Calculations on Li2V2SeS3 (space group P3m1) with DFT-r2SCAN yield an in-plane (ab) electron effective mass of 1.9 mₑ.

Calculations on a hydrogen interstitial defect (H_i) in Zn2Sn2As3N (space group C2) (under the most favorable growth conditions for the defect) with r2SCAN with HSE06 band edges yield a formation energy E_f of the defect with charge +1 for a Fermi level at the top of the valence band of 0.18 eV.

With DFT-r2SCAN, we obtain for KHg(OCN)3 (space group Pnma) a magnitude of e²qQ/h at the Hg site of 440 MHz and a highest Hg NQR frequency of 222 MHz.

With DFT-r2SCAN, we obtain for Dion–Jacobson CsBiNb2O7 an rms displacement of Nb along the a axis at 298 K of 0.077 angstrom, an rms displacement u_rms of Nb along [010] at T = 298 K of 0.066 angstrom, a u_rms of Nb along c at 298 K of 0.066 angstrom, an rms displacement of O along the a axis at 298 K of 0.102 angstrom, an rms displacement u_rms of O along [010] at T = 298 K of 0.097 angstrom and a u_rms of O along c at 298 K of 0.098 angstrom.

Calculations on La5Ir2Sn (space group I4/mcm) with DFT-r2SCAN yield a V_zz(Ir) of -7.30 ×10²¹ V/m², an EFG asymmetry parameter η at the Ir site of 0.83, a magnitude of e²qQ/h at the Ir site of 144 MHz and a highest Ir NQR frequency of 79.8 MHz.

With r2SCAN+rVV10, we obtain for AlN(0001)A [P63mc] with a MoTe2(0001) [P63/mmc] overlayer a W_sep of 0.65 J/m², a shortest interatomic distance across the interface of 2.04 angstrom and an interface dipole of -0.17 eV.

Calculations on the oxygen self-interstitial (O_i) in SrZr(PO4)2 (space group P-1) (under the most favorable growth conditions for the defect) with r2SCAN with HSE06 band edges yield a formation energy E_f of the defect with charge +2 for a Fermi level at the top of the valence band of 1.01 eV.

With r2SCAN with HSE06 band edges, we obtain for the oxygen self-interstitial (O_i) in ilmenite-type magnesium metagermanate (under the most favorable growth conditions for the defect) (remark: further charges may be stable) a formation energy E_f of the defect with charge +2 for a Fermi level at the top of the valence band of 1.63 eV.

With DFT-r2SCAN, we obtain for VCoPt (space group Cmcm) a V_zz(Pt) of 11.4 ×10²¹ V/m² and an EFG asymmetry parameter η at the Pt site of 0.17.

With DFT-r2SCAN, we obtain for Zr2Co2Ga (space group Immm) a spin-wave stiffness of 540 meV Å² and an A_ex of 4.2 pJ/m.

With r2SCAN with HSE06 band edges, we obtain for the strontium self-interstitial (Sr_i) in SrAu2O4 (space group I41/a) (assuming phase equilibrium with the bulk decomposition products) (remark: further charges may be stable) a formation energy E_f of the defect with charge 0 for a Fermi level at the top of the valence band of 5.12 eV.

With r2SCAN+rVV10 with HSE06 band edges, we obtain for BiGaO3(100) [Pcca] deposited on C(100) [Fd-3m] (remark: this method missed its lab check) a barrier height for holes going from BiGaO3 to C of -0.89 eV and a barrier height for electrons going from C to BiGaO3 of -3.33 eV.

Calculations on amorphous As0.11Te0.3Se0.48S0.11 with r2SCAN+rVV10 yield a per-atom formation energy of 0.062 eV atom⁻¹.

With r2SCAN + spin-orbit coupling, we obtain for Mg2In3CrS8 (space group R-3m) a m_orb(Cr) for M ∥ a of -0.018 Bohr magnetons.

With r2SCAN + spin-orbit coupling, we obtain for RuZn3 (space group I4/mmm) a magneto-crystalline anisotropy energy density K_MCA of -0.15 MJ/m³ and a magnetocrystalline anisotropy (MCA) of -0.051 meV per magnetic atom.

With GW (G0W0 from r2SCAN), we obtain for sulvanite-type copper tantalum selenide (space group P-43m) a theoretical lowest direct bandgap of 3.11 eV, a theoretical E_g^SOC of 2.62 eV and a theoretical SOC-corrected minimum direct gap of 3.08 eV. Measurements on it find an optical gap of 2.35 eV (at an unstated temperature, by optical absorption).

With r2SCAN + spin-orbit coupling, we obtain for CoNiCuGa (space group F-43m) a Ga orbital moment for magnetization along [1 −1 1] of -0.002 Bohr magnetons and a Ga orbital moment for magnetization along [110] of 0.001 Bohr magnetons.

Calculations on GeIrTe (space group P21/c) with DFT-r2SCAN yield a magnitude of e²qQ/h at the Ir site of 251 MHz and a highest Ir NQR frequency of 126 MHz.

Calculations on Rh4IrPd (space group P4/mmm) with DFT-r2SCAN yield a V_zz(Ir) of 0.90 ×10²¹ V/m², an EFG asymmetry parameter η at the Ir site of 0.00, a magnitude of e²qQ/h at the Ir site of 17.8 MHz and a highest Ir NQR frequency of 8.88 MHz.

With DFT-r2SCAN, we obtain for Rb2BiMg3F12 (space group R-3m) a DOS effective mass m_d* of the conduction band of 11 mₑ, an effective conduction band density of states (300 K) of 9.7e+20 cm⁻³, a m_dh* of 23 mₑ and an effective density of states at the valence band edge at room temperature of 2.8e+21 cm⁻³.

With DFT-r2SCAN, we obtain for Li2MnVSe4 (space group P2/m) an average net Bader charge per Li atom of 0.90 e, an average net Bader charge per Mn atom of 1.21 e, an average net Bader charge per V atom of 1.44 e and an average net Bader charge per Se atom of -1.11 e.

Calculations on RbAuScTe3 (space group P21/m) with r2SCAN+rVV10 yield a magnitude of e²qQ/h at the Au site of 162 MHz and a highest Au NQR frequency of 81.1 MHz.

Calculations on conduction electrons in ScSnSe3 (space group Cmc21) with HSE06 + spin-orbit coupling yield a Seebeck coefficient at room temperature and a carrier concentration of 1e+21 cm⁻³ of 4 uV/K.

Calculations on TiNi2Ir (space group P4/mmm) with DFT-r2SCAN yield a spin-wave stiffness of 1080 meV Å² and an A_ex of 5.5 pJ/m.